{"compound": "cubic CsGeI3", "space_group": "Pm-3m", "method": "AM05", "mean atomic volume [Å³/atom]": 41.1, "observed": "CsGeI3 (R3m): volume = 42.79 Å³/atom (293 K, diffraction)"}
{"compound": "6H-Ba4Ta2O9", "space_group": "P63/m", "system": "biaxially strained by +1.2% in the (0001) plane", "method": "GGA-PBEsol", "mean atomic volume [Å³/atom]": 17.6, "observed": "unstrained Ba4Ta2O9 (P63/m): volume = 17.83 Å³/atom (diffraction)"}
{"compound": "TiSiO4", "space_group": "C2", "method": "GGA-PBEsol", "mean atomic volume [Å³/atom]": 20.5}
{"compound": "W3MoSe6Te2", "space_group": "P3m1", "method": "MACE-MPA-0+D3(BJ) (machine-learned potential)", "mean atomic volume [Å³/atom]": 21.5}
{"compound": "TiMn2", "space_group": "P63/mmc", "system": "-0.75% biaxial strain in the (0001) plane", "method": "GGA-PBEsol", "mean atomic volume [Å³/atom]": 12.1, "observed": "unstrained TiMn2 (P63/mmc): volume = 13.27 Å³/atom (diffraction)"}
{"compound": "CsCl-type ScRu", "system": "pressure: 4 GPa", "method": "SevenNet-0 (machine-learned potential)", "mean atomic volume [Å³/atom]": 16.1, "observed": "ScRu (Pm-3m) at ambient pressure: volume = 16.43 Å³/atom (diffraction)"}
{"compound": "CuGaO2", "space_group": "P3m1", "method": "SevenNet-0 (machine-learned potential)", "mean atomic volume [Å³/atom]": 12.3, "observed": "CuGaO2 (R-3m): volume = 11.32 Å³/atom (diffraction)"}
{"compound": "Cs2RbAsBr6", "space_group": "Fm-3m", "system": "biaxially strained by +1% in the (001) plane", "method": "PET-OMat-S (machine-learned potential)", "mean atomic volume [Å³/atom]": 42.8}
{"compound": "Mn2Co21B6", "space_group": "Fm-3m", "method": "MACE-MPA-0 (machine-learned potential)", "mean atomic volume [Å³/atom]": 9.8}
{"compound": "RuMo4", "space_group": "I4/mmm", "system": "pressure: 1.5 GPa", "method": "GGA-PBE", "mean atomic volume [Å³/atom]": 15.6}
{"compound": "TaMn2 Laves phase", "system": "biaxially strained by +0.8% in the (0001) plane", "method": "GGA-PBEsol", "mean atomic volume [Å³/atom]": 12.8, "observed": "unstrained TaMn2 (P63/mmc): volume = 13.26 Å³/atom (diffraction)"}
{"compound": "SnO2", "space_group": "P6222", "method": "GGA-PBE", "mean atomic volume [Å³/atom]": 23.3, "observed": "SnO2 (P42/mnm): volume = 11.92 Å³/atom (diffraction)"}
{"compound": "L10 PtPd", "space_group": "P4/mmm", "system": "-0.5% biaxial strain in the (001) plane", "method": "rVV10", "mean atomic volume [Å³/atom]": 15.9}
{"compound": "MgZnSn2O6", "space_group": "R3", "system": "at 8 GPa", "method": "GGA-PBEsol", "mean atomic volume [Å³/atom]": 10.9}
{"compound": "CdIn2SnO6", "space_group": "P-6m2", "method": "GGA-PBEsol", "mean atomic volume [Å³/atom]": 13.7}
{"compound": "Zn2SSe", "space_group": "P-4m2", "method": "PET-OMat-S (machine-learned potential)", "mean atomic volume [Å³/atom]": 21.9}
{"compound": "Au3Bi3In2Sn", "space_group": "P3m1", "method": "GGA-PBE", "mean atomic volume [Å³/atom]": 27.4}
{"compound": "rock-salt SiC", "system": "biaxially strained by +3% in the (001) plane", "method": "GGA-PBE", "mean atomic volume [Å³/atom]": 8.6, "observed": "unstrained SiC (R3m): volume = 10.33 Å³/atom (diffraction)"}
{"compound": "K2TaNbS6", "space_group": "Pmm2", "method": "GGA-PBE", "mean atomic volume [Å³/atom]": 25.5}
{"compound": "RuNiSi4", "space_group": "P4/mmm", "method": "LDA", "mean atomic volume [Å³/atom]": 13.7}
{"compound": "Ge5SnSiC5", "space_group": "Pm", "method": "MACE-MPA-0 (machine-learned potential)", "mean atomic volume [Å³/atom]": 14.5}
{"compound": "Al5BN3Sb3", "space_group": "Cm", "system": "at 3 GPa", "method": "PET-OMat-S (machine-learned potential)", "mean atomic volume [Å³/atom]": 16.2}
{"compound": "SbBa3", "space_group": "Fm-3m", "method": "PBE+D3(BJ)", "mean atomic volume [Å³/atom]": 39.2}
{"compound": "KSbSe2", "space_group": "P2/c", "system": "uniaxial [001] strain of +3%", "method": "PET-OMat-S (machine-learned potential)", "mean atomic volume [Å³/atom]": 35.2, "observed": "unstrained KSbSe2 (P-1): volume = 30.48 Å³/atom (diffraction)"}
{"compound": "RuCo2Ni2Si10", "space_group": "R3m", "method": "PET-OMat-S (machine-learned potential)", "mean atomic volume [Å³/atom]": 13.5}
{"compound": "Co", "space_group": "Fm-3m", "method": "LDA", "mean atomic volume [Å³/atom]": 10.2, "observed": "volume = 11.13 Å³/atom (diffraction)"}
{"compound": "Au4InGe", "space_group": "P-6m2", "method": "PET-MAD-S 1.6 (machine-learned potential)", "mean atomic volume [Å³/atom]": 18.6}
{"compound": "LaFe3Pb2", "space_group": "P6/mmm", "system": "at 3 GPa", "method": "PET-OMat-S (machine-learned potential)", "mean atomic volume [Å³/atom]": 20.1}
{"compound": "ThSi", "space_group": "P63/mmc", "method": "r²SCAN", "mean atomic volume [Å³/atom]": 33.9, "observed": "ThSi (Pnma): volume = 24.08 Å³/atom (diffraction)"}
{"compound": "TiNbRu2", "space_group": "P4/mmm", "method": "GGA-PBE", "mean atomic volume [Å³/atom]": 15.4}
{"compound": "Pb3ZnTe4", "space_group": "R-3m", "system": "pressure: 6 GPa", "method": "r²SCAN", "mean atomic volume [Å³/atom]": 28.6}
{"compound": "O3-NaScO2", "system": "uniaxial [0001] strain of +2.4%", "method": "GGA-PBE", "mean atomic volume [Å³/atom]": 12.3, "observed": "unstrained NaScO2 (R-3m): volume = 11.77 Å³/atom (diffraction)"}